DFT results

Calculations on Na3GaO3 (C2/m, no. 12) with GGA-PBEsol yield a static dielectric constant of 12.4.
With GGA-PBE, we obtain for InGaAlP3 (Cm, no. 8) (-4.5% strain applied along the [010] axis) (remark: doubtful) a static dielectric constant of 12.5.
With GGA-PBEsol, we obtain for delafossite YCuO2 (R-3m, no. 166) a static dielectric constant of 10.9.
Measurements on unstrained HfO2 (phase not stated) find a static permittivity of 25 (bulk value). Calculations on HfO2 (P42/nmc) (-1.5% uniaxial strain along [001]) with GGA-PBEsol (remark: doubtful) yield a static dielectric constant of 50.6.
When unstrained TlCl (cubic, Pm-3m) is measured, the static permittivity is 32.7. With GGA-PBE, we obtain for TlCl (Fm-3m, no. 225) (shear strain of +2.25% between the [110] and [001] directions) (remark: doubtful) a static dielectric constant of 24.4.
As measured, unstrained TiO2 (anatase, I41/amd) has a static permittivity of 31. Calculations on anatase TiO2 (I4_1/amd, no. 141) (biaxial ε_∥ = -1.5%, (001) plane) with GGA-PBE yield a static dielectric constant of 46.3.
With GGA-PBEsol, we obtain for BaSb2O6 (P-31m, no. 162) (biaxial ε_∥ = -1.2%, (11-20) plane) a static dielectric constant of 9.7.
With GGA-PBE, we obtain for ScInN2 (R-3m, no. 166) (biaxial ε_∥ = -0.5%, (0001) plane) a static dielectric constant of 45.5.
With LDA, we obtain for CaZnO2 (P3m1, no. 156) (biaxial ε_∥ = -3%, (11-20) plane) a static dielectric constant of 9.5.
With GGA-PBEsol, we obtain for TiSiC2 (R3m, no. 160) (biaxial ε_∥ = +1%, (0001) plane) a static dielectric constant of 19.9.
Calculations on cubic Cs3AlF6 (+0.5% strain applied along the [110] axis) with GGA-PBEsol yield a static dielectric constant of 12.3.
With GGA-PBEsol, we obtain for ScGaN2 (P3m1, no. 156) (biaxial ε_∥ = +4.5%, (11-20) plane) a static dielectric constant of 14.0.
As measured, unstrained SnS2 (P-3m1) has a static permittivity of 17.8 (in the basal plane). With PBE+D3(BJ), we obtain for 2H-SnS2 (biaxial ε_∥ = +2.4%, (0001) plane) (remark: doubtful) a static dielectric constant of 16.8.
Calculations on InAl3O6 (R-3, no. 148) (in the GaAl3O6 lattice) with GGA-PBEsol yield a static dielectric constant of 9.2.
As measured, MgTiO3 (R-3) has a static permittivity of 17 (ceramic, at 1 MHz). Calculations on geikielite (MgTiO3) (R-3, no. 148) with GGA-PBE yield a static dielectric constant of 19.8.
With r²SCAN, we obtain for Li2ClBr (P3m1, no. 156) a static dielectric constant of 4.6.
When AlN (F-43m) is measured, the static permittivity is 8.07 (film, from the ellipsometric dielectric function). Calculations on 3C-AlN with GGA-PBEsol yield a static dielectric constant of 8.5.
As measured, CsBr (Pm-3m) has a static permittivity of 6.51 (298 K, at 2 MHz). With PBE+D3(BJ), we obtain for CsCl-type CsBr a static dielectric constant of 7.8.
With GGA-PBEsol, we obtain for NaZnP (P4/nmm) (+3% uniaxial strain along [001], other dimensions held) (remark: doubtful) a static dielectric constant of 18.6.
With GGA-PBEsol, we obtain for MgZnO2 (C2/m, no. 12) (+3% strain along the [010] axis, no transverse cell relaxation) a static dielectric constant of 20.0.
Calculations on GeTiO4 (Cmmm, no. 65) (in the GeSiO4 lattice) with GGA-PBEsol yield a static dielectric constant of 27.4.
In experiments on CdIn2S4 (Fd-3m), the static permittivity is 17. With GGA-PBE, we obtain for CdIn2S4 (Fd-3m, no. 227) (remark: doubtful) a static dielectric constant of 14.2.
Calculations on HfSnS4 (P-3m1, no. 164) (biaxial ε_∥ = +1.2%, (0001) plane) with PBE+D3(BJ) yield a static dielectric constant of 22.7.
With GGA-PBEsol, we obtain for cubic perovskite RbMgF3 (Pm-3m) a static dielectric constant of 6.3.
As measured, unstrained YAlO3 (Pnma) has a static permittivity of 16 (298 K). With GGA-PBEsol, we obtain for YAlO3 (P63/mmc) (on the lattice of InAlO3) a static dielectric constant of 12.4.
With GGA-PBEsol, we obtain for Al4P3As (Amm2, no. 38) a static dielectric constant of 10.8.
Calculations on HLuO2 (Pmn21) with GGA-PBEsol yield a static dielectric constant of 13.2.
Calculations on Ba2ScTaO6 (Pmm2) (-1% biaxial strain in the (010) plane) with GGA-PBEsol (remark: doubtful) yield a static dielectric constant of 95.6.
With PBE+D3(BJ), we obtain for Mg2ZnCl6 (C2/m) (+2% biaxial strain in the (100) plane) a static dielectric constant of 6.5.
Calculations on Cs2HBr (P4/mmm, no. 123) with GGA-PBE yield a static dielectric constant of 22.4.
Measurements on unstrained CdS (P63mc) find a static permittivity of 9.53 (single crystal, SAW substrate). Calculations on hawleyite (CdS) (biaxial ε_∥ = -0.75%, (110) plane) with GGA-PBEsol (remark: doubtful) yield a static dielectric constant of 9.8.
With GGA-PBEsol, we obtain for Na2HCl (R-3m, no. 166) a static dielectric constant of 8.9.